Compound	Symmetry	Case	experiment	Theory	Volume [Å³/atom]
Sr2GdTaO6	P21/c	-	-	r²SCAN+rVV10	14.2
gold (Au)	R-3c	-	Au (Fm-3m): volume 16.96 Å³/atom (diffraction)	r²SCAN+rVV10	17.8
MgNdO6PbTa	R3	-	-	r²SCAN	12.8
Be3HgTe4	P-43m	-	-	r²SCANh	25.4
LaPd6Ag	P4/mmm	-	-	r²SCAN	17.0
AlB3C3	R-3c	-	-	r²SCAN	8.8
NaBNH5	Pbca	-	volume 9.50 Å³/atom (173 K, diffraction)	r²SCAN+rVV10	8.8
Cd2MgSe2Te	Cmc21	-	-	r²SCAN+rVV10	29.7
copper(I) telluride (Cu2Te)	P-3m1	-	-	LDA	17.5
Rh3Sc4	Cmmm	spin-unpolarized	-	r²SCAN	18.6
titanium disulfide (TiS2)	P63/mmc	-	TiS2 (C2/m): volume 39.12 Å³/atom (diffraction)	r²SCAN+rVV10	19.1
NiRh2Pt2	I4/mmm	-	-	r²SCAN	13.8
Pt5Ag3	R-3m	-	-	BEEF-vdW	16.7
Co4Fe9Zn12	I4/mmm	-	-	r²SCAN	12.6
Cu7O32SrW8	C2	-	-	r²SCAN+U	11.3
Bi2Ca6Cl5KSe	I4mm	-	-	r²SCAN	30.3